Computed values

According to r2SCAN, Na2HgSnS4 [I-4] has an elastic shear modulus of 8 GPa and a Young's modulus of elasticity of 23 GPa. According to r2SCAN, orthorhombic SmPd₂Ge [Pnma] has a calculated density of 9.65 g cm⁻³, a signed distance to the hull of all other phases (positive above) of -13 meV/atom and a DOS at the Fermi level of 0.38 per eV per atom. According to r2SCAN, the (112) surface of LaIrCu [Pnma] (remark: perhaps lowered by a distortion) has a γ_surf of 1.13 J m-2. At the full matrix elements in PBEsol, on HSE06's bands level, BaAu2S2 [I41/amd] shows a μn computed using full matrix elements of 37 cm2/V·s. At the r²SCAN+rVV10 level, tetragonal Rb₂HgGeTe₄ [I4̄2m] shows a calculated density of 5.69 g cm⁻³, a signed distance to the hull of all other phases (positive above) of -20 meV/atom and an E_coh of 2.70 eV atom⁻¹. According to r2SCAN, Ba3Ti2O7 [I4/mmm] has a theoretical bandgap energy of 2.30 eV. At the r²SCAN+U level, monoclinic La₃CuO₆ [P2/m] shows a Γ_4ph/Γ_total of heat-carrying phonons at 300 K (r2SCAN+U, BTE) of 6.0 %. At the r2SCAN level, monoclinic Cu₂HgSnTeS₃ [Cm] (remark: without scattering by electrons) shows a lattice thermal conductivity κa at 300 K from r2SCAN BTE calculations of 1.52 W m-1 K-1, a κ_lat,b (300 K, BTE, r2SCAN) of 1.75 W m-1 K-1, a lattice thermal conductivity along the c axis at 300 K (BTE, r2SCAN) of 1.34 W m-1 K-1, an isotope-pure κph at T = 300 K, averaged over directions (BTE, r2SCAN) of 1.50 W m-1 K-1 and a largest eigenvalue of κ_lat (r2SCAN, phonon BTE, T = 300 K) of 1.75 W m-1 K-1. At the r²SCANh level, pyrochlore Lu₂Pt₂O₇ shows a magnetization M of 0.00 μB per atom. According to HSE06, cubic Pb2ScTaO6 [Fm-3m] has a theoretical bandgap energy of 3.65 eV. According to r2SCAN, monoclinic Ir₃Si₅ [P2₁/c] has a r2SCAN BTE mean free path Λ50 at 50% thermal conductivity accumulation at 300 K of 125.8 nm and a τ_4ph⁻¹/τ_tot⁻¹ for heat-carrying modes (r2SCAN-BTE, T = 300 K) of 1.7 %. At the r2SCAN level, cubic La₃GdO [Pm3̄m] shows a magnetization M of 0.00 μB per atom. At the r2SCAN level, the (101̄0) hexagonal Ti₅CuSb₃ surface [P6₃/mcm] shows a γ_surf of 1.24 J m-2. According to r²SCAN+DMFT at 600 K with a fixed double counting, Fe₂AlB₂ MAB phase has a T_vis of a 10 nm metal film from DMFT of 35 %, a band gap in the paramagnetic state (DMFT optics) of 0.0 eV, a ratio of DMFT to DFT optical spectral weight up to 0.5 eV of 79 %, a DMFT absorption coefficient at 5000 nm of 26.7 per μm, a DMFT reflectance at 5000 nm of 84 % and an α_sol (flat surface, DMFT) of 52.3 %. Measurements on it find a band gap of 0 eV (metallic, no gap). According to DD-r²SCANH with spin-orbit coupling, monoclinic SiTeS [P2₁/c] has a lowest direct band-to-band transition energy minus band gap in DD-r2SCANH of 0.09 eV. According to r²SCAN+rVV10, from the optical spectrum, ThFe2Si2 [I4/mmm] has a free-carrier plasma frequency ωp of 2.03 eV. According to r2SCAN, YHf2N3 [P-3m1] has an enthalpy of formation of -1.96 eV atom⁻¹. At the r2SCAN level, Sm4N2S3 [C2/m] (remark: 4f moments left out) shows a magnetization M of 0.00 μB per atom. According to PBEsol, cubic Y₃Cu₃Sb₄ [I4̄3d] has a bulk modulus B0 of 87 GPa. According to r²SCANh, rhombohedral Ba₃Er₄O₉ [R32] has an ε_inf of 3.74, a lowest optical phonon frequency ω_opt(Γ) of 20 cm^-1 and a highest zone-centre vibrational frequency including the LO shift of 695 cm^-1. At the optB86b-vdW level, LaTh4N5 [I4/m] shows a magnetization M of 0.00 μB per atom. At the HSE06 level, Sm3AuO6 [P-1] (remark: 4f levels left out) shows a theoretical smallest direct gap of 3.47 eV. According to r2SCAN, the (110) orthorhombic MgZnSnO₄ surface [Imma] has a valence band maximum below the vacuum level of 6.33 eV. At the AMSET (r²SCAN's bands fitted to HSE06's, with spin-orbit coupling) level, tetragonal Mg₃CdTe₄ [P4̄m2] (temperature: 600, bands: hse06, carriers: electrons, doping: 19) shows an AMSET-calculated electron mobility μe at 600 K of 88 cm2/V·s, an electron drift mobility along the second-best axis at T = 600 K from AMSET of 91 cm2/V·s, a relative contribution of polar optical phonons to electron scattering in the pure crystal at 600 K of 96 %, a polar optical phonon scattering rate of electrons in the pure crystal at 600 K of 98.6 per ps, an AMSET carrier mobility at an n-type doping level of 10¹⁹ cm⁻³ and T = 600 K of 142 cm2/V·s and a σ (AMSET, ne = 10¹⁹ cm⁻³, T = 600 K) of 228 S/cm.